Simulation summary

Crystal; Symmetry; Functional; Cell volume per atom [Å³/atom]; lab value
cubic indium monosulfide (InS); Fm-3m; DFT (PBEsol); 22.3; InS (Pnnm): volume 23.29 Å³/atom (diffraction)